DFT results

r2SCANh predicts that scheelite-type SrMoO4 [I41/a] has a high-frequency dielectric constant ε$_{∞}$ of 3.35.
BLYP predicts that Al1 H1 Li1 O5 P1 [P$\bar{1}$] has a high-frequency dielectric constant ε$_{∞}$ of 2.70.
PBEsol predicts that the barium strontium titanium oxide Ba$_{9}$SrTi$_{10}$O$_{30}$ [P4] has a high-frequency dielectric constant ε$_{∞}$ of 6.21.
RPBE gives rock-salt LiH a high-frequency dielectric constant ε$_{∞}$ of 4.15. Measurements on LiH (Fm-3m) find an electronic permittivity of 3.6 (table mostly at 300 K).
r2SCAN+rVV10 with independent particles and r2SCAN+rVV10's gap gives alpha-CsCl [Pm-3m] (on the r2SCAN+rVV10 structure) a high-frequency dielectric constant ε$_{∞}$ of 2.99. Experimentally, CsCl (Pm-3m) has an electronic permittivity of 2.6 (square of refractive index).
r2SCAN+rVV10 with independent particles and HSE06's gap gives B2 CsBr (on the r2SCAN+rVV10 structure) a high-frequency dielectric constant ε$_{∞}$ of 3.06. Experiment gives it an electronic permittivity of 2.78.
r2SCAN+D3 gives rock-salt KBr [Fm-3m] a high-frequency dielectric constant ε$_{∞}$ of 2.48. Experiment gives KBr (Fm-3m) an electronic permittivity of 2.36 (square of refractive index).
r2SCAN+D3 predicts that MgAl$_{2}$O$_{4}$ spinel [Fd$\bar{3}$m] has a high-frequency dielectric constant ε$_{∞}$ of 2.90. Measurements on MgAl2O4 (Fd-3m) find an electronic permittivity of 2.77 (300 K, infrared reflectance).
revPBE gives Ba2GdNbO6 [I4/m] a high-frequency dielectric constant ε$_{∞}$ of 4.92.
HSEsol predicts that Cl2 Cu1 O2 Sr2 [I4/mmm] has a high-frequency dielectric constant ε$_{∞}$ of 3.86. As measured, it has an electronic permittivity of 3.8 (quoted experimental value).
r2SCAN0 predicts that rock-salt LiF has a high-frequency dielectric constant ε$_{∞}$ of 1.94. Experiment gives it an electronic permittivity of 1.92 (rocksalt, long-wavelength electronic).
revPBE+D3 predicts that Ba2 Ge2 O8 Ti1 [Cmm2] has a high-frequency dielectric constant ε$_{∞}$ of 3.46.